rhombohedral BaTiO3 [R3m] (+1.5% uniaxial strain along [11-20], other dimensions held) was studied in r²SCAN, where its mean distance to the closest neighbouring atom equals 2.060 Å, its shortest Ti nearest-neighbour distance equals 1.879 Å and its distance from titanium to the furthest atom in its first coordination sphere equals 2.180 Å.

Within HSE, Ta$_2$O$_5$ [Pmmn] is found to have a distance from tantalum to the furthest atom in its first coordination sphere of 2.195 Å.

Within HSEsol, Li$_2$O [P4$_2$/mnm] (under biaxial strain of +3% in the (001) plane) is found to have a computed band gap of 4.61 eV. As measured, unstrained Li2O (Fm-3m) has a band gap of 8.0 eV.

Within r²SCAN, SrPtSb$_2$ [Cmmm] is found to have an E$_{form}$ of -0.83 eV/atom.

Within r²SCAN, VW [P2$_1$/m] is found to have a volume per atom of 14.6 Å³/atom.

Within SevenNet-0 (machine-learned potential), OsP$_4$ [C222$_1$] (in the FeP$_4$ lattice) (remark: without LO-TO splitting) is found to have a highest optical phonon frequency at Γ of 505 cm-1.

Within r²SCAN, Sc2Te2Se [Cc] (+3% shear strain between [010] and [001]) (remark: without LO-TO splitting) is found to have a highest optical phonon frequency at Γ of 276 cm-1.

Within WC, Ca$_3$GaO [Pm$\bar{3}$m] ((001) plane strained biaxially by +1.6%, remaining dimensions unchanged) is found to have a computed band gap of 0.00 eV.

Within mBEEF, K$_2$NaInI$_4$ [P2/m] ([010] axis strained uniaxially by -0.75%) is found to have a computed lowest direct bandgap of 3.548 eV.

Within GGA-PBEsol, 15R-ZnS [R3m] (-3% uniaxial strain along [1-100]) is found to have a volume per atom of 19.0 Å³/atom. Experiment gives unstrained ZnS (15-layer polytype, R3m) a volume of 19.85 Å³/atom (diffraction).

Within PET-OMat-S (machine-learned potential), Cd$_6$S$_5$Te [Cm] (remark: without LO-TO splitting) is found to have a highest optical phonon frequency at Γ of 278 cm-1.

Within r²SCAN, Li7TaO6 [R3] (-1.5% biaxial strain in the (11-20) plane) (remark: without LO-TO splitting) is found to have a highest optical phonon frequency at Γ of 770 cm-1.